DFT results

DFT (r2SCAN) gives orthorhombic TiTa3Ni2 (Fmm2, No. 42) a volume of 15 Å³ per atom.
DFT (r2SCAN) gives monoclinic Be2Te3O8 (C2/c, No. 15) a volume of 15 Å³ per atom.
r2SCAN+rVV10 predicts that monoclinic Ba12Mg2ZrAs8Se4 (P2, No. 3) has a volume of 34 Å³ per atom.
hybrid DFT (HSE06) predicts that triclinic Cd16Ga15SbO16N16 (P1, No. 1) has a volume of 14 Å³ per atom.
DFT (r2SCAN) predicts that trigonal Zr9SnTe17 (P3m1, No. 156) has a volume of 32 Å³ per atom.
DFT (r2SCAN) predicts that rhombohedral Mn3Ir7Si6 (R-3m, No. 166) has a volume of 15 Å³ per atom.
DFT (r2SCAN) gives monoclinic Li18Be8O17 (C2, No. 5) a volume of 8 Å³ per atom.
DFT (r2SCAN) gives MgHfPt5 (P4/mmm) a volume of 17 Å³ per atom.
DFT (r2SCAN) gives Rb2MgHfO2F4 (P4/mmm) a volume of 14 Å³ per atom.
DFT (r2SCAN) predicts that Sr3Y8PdF32 (Cm) has a volume of 14 Å³ per atom.
r2SCAN+rVV10 gives triclinic Tl3BiO3 (P-1, No. 2) a volume of 22 Å³ per atom.
HSE06+D3 predicts that cubic ordered CdTe0.25Se0.75 (P-43m, No. 215) has a volume of 29 Å³ per atom.
r2SCAN+rVV10 gives triclinic Sr4Sc7HfZr4AsS23 (P1, No. 1) a volume of 25 Å³ per atom.
DFT (r2SCAN) gives monoclinic Ti4NbN5 (C2/m, No. 12) a volume of 10 Å³ per atom.
DFT (r2SCAN) gives tetragonal Ba9Ge4O (I4/m, No. 87) a volume of 36 Å³ per atom.
DFT (PBEsol) predicts that monoclinic CaLaCoNiAl4 (P21/m, No. 11) has a volume of 18 Å³ per atom.
DFT (r2SCAN) predicts that triclinic RbInMo8O16 (P-1, No. 2) has a volume of 14 Å³ per atom.
DFT (r2SCAN) gives LiZnAsO4 (I-4) a volume of 13 Å³ per atom.
DFT (r2SCAN) gives Mn8TaSi7N16 (I-4) a volume of 11 Å³ per atom.
DFT (r2SCAN) gives orthorhombic YPd5In (Cmmm, No. 65) a volume of 17 Å³ per atom.
DFT (r2SCAN) predicts that cubic Sc3Co7Ni5 (Fm-3m, No. 225) has a volume of 13 Å³ per atom.
r2SCAN+rVV10 predicts that monoclinic Zn6In5GaAs6Te6 (Pm, No. 6) has a volume of 28 Å³ per atom.
When Ca2B2O5 (P21/c) is measured, the volume is 12.04 Å³/atom (diffraction). DFT (r2SCAN) gives Ca2B2O5 (P-1) a volume of 12 Å³ per atom.
r2SCAN+D4 gives monoclinic Al5Ta24Se49 (Pm, No. 6) a volume of 22 Å³ per atom.
DFT (r2SCAN) gives NaSr3SiS3 (I-43m) a volume of 27 Å³ per atom.
hybrid DFT (HSE06) predicts that cubic BeTe (F-43m, No. 216) has a volume of 22 Å³ per atom.
DFT (r2SCAN) predicts that orthorhombic Ba4MgHf3O11 (Pmmm, No. 47) has a volume of 15 Å³ per atom.
DFT (r2SCAN) predicts that triclinic Fe4Pt5B (P1, No. 1) has a volume of 14 Å³ per atom.
r2SCAN+rVV10 gives tetragonal LaI2F (I4/m, No. 87) a volume of 37 Å³ per atom.
DFT (r2SCAN) gives monoclinic Mn5Al8 (C2/m, No. 12) a volume of 14 Å³ per atom.
DFT (r2SCAN) predicts that orthorhombic Ti15Ga5Sn4 (Cmcm, No. 63) has a volume of 18 Å³ per atom.
DFT (r2SCAN) gives triclinic Sr4La5In5Ta2O24 (P1, No. 1) a volume of 14 Å³ per atom.